formula & space group & theory & remark & result & expt. \\
\hline
aluminum (Al) & - & BLYP & - & elastic modulus C33 74.9 GPa; elastic modulus C44 10.3 GPa; elastic modulus C66 10.3 GPa & C44 = 28.5 GPa (fcc) \\
1:2 ordered perovskite barium magnesium tantalate & - & DFT-HSE06 & - & volume per atom 13.7 Å3/atom & volume = 13.65 Å³/atom (diffraction) \\
hexagonal Pd2Ge & - & revTPSS & - & magnetic moment per atom 0.00 μB/atom & - \\
monoclinic cadmium metasilicate & - & DFT-PBEsol & - & cell length a 6.977 Å; lattice constant b 7.284 Å; c lattice constant 15.061 Å & a = 6.946, b = 7.256, c = 15.07 Å (on the paper's own axes) \\
alpha-quartz-type GaAsO4 & P3121 & DFT-HSE06 & - & elastic modulus C33 87.7 GPa; elastic modulus C44 30.9 GPa; elastic modulus C66 18.2 GPa & C33 = 103.5 GPa (single crystal, Brillouin spectroscopy), C44 = 30.7 GPa (single crystal, Brillouin spectroscopy), C66 = 19.2 GPa (experiment quoted from Cambon et al.) \\
B1 gadolinium nitride & - & LAK & - & cell length a 5.028 Å & a = 4.986 Å (298 K) \\
YAP (yttrium orthoaluminate) & - & DFT-PBEsol & - & optical permittivity ε_opt 4.16 & electronic permittivity = 3.677 (orthorhombic distorted perovskite (Pbnm), single crystal, along a, 300 K, spectroscopic ellipsometry) \\
Bi2Fe4O9 & Pbam & DFT (LDA) & in its own antiferromagnetic order & magnetic moment per atom 0.00 μB/atom & - \\
honeycomb sodium iridate & - & optB88-vdW & - & Ir spin moment 0.46 Bohr magnetons & ordered moment = 0.22 μB (single crystal, for Ir, single-crystal neutron diffraction) \\
hcp cadmium & - & optB88-vdW, Reuss's bound, as under hydrostatic pressure & - & B0 39 GPa & bulk modulus = 46.7 GPa (300 K) \\
LiGaO2 & Pna21 & BLYP & - & formation energy from the elements -2.12 eV atom⁻¹ & - \\
SrMg3SiN4 & I41/a & DFT-r2SCAN & - & formation energy from the elements -1.17 eV atom⁻¹ & - \\
PdCrO2 & R-3m & DFT-PBEsol & - & elastic modulus C33 552 GPa; elastic modulus C44 52.6 GPa; elastic modulus C66 56.4 GPa & - \\
zinc antimonate (ZnSb2O6) & P42/mnm & r2SCANh & - & cell length a 4.666 Å; c lattice constant 9.253 Å & a = 4.66, c = 9.24 Å (tetragonal) \\
Ce2O3 & P-3m1 & DFT-PBE & - & volume per atom 15.5 Å3/atom & Ce2O3 (P321): volume = 15.80 Å³/atom (diffraction) \\
CeRu2Si2 & I4/mmm & vdW-DF-cx & - & shear modulus (isotropic average) 77.9 GPa; orientation-averaged Young's modulus 201 GPa; effective isotropic Poisson ratio 0.291; elastic modulus C11 256 GPa; elastic modulus C12 155 GPa; elastic modulus C13 97.6 GPa & C11 = 214.5 GPa (tetragonal ThCr2Si2-type, 300 K, elastic constants reported in earlier work), C12 = 67 GPa (tetragonal ThCr2Si2-type, 300 K, elastic constants reported in earlier work), C13 = 80.6 GPa (tetragonal ThCr2Si2-type, 300 K, elastic constants reported in earlier work) \\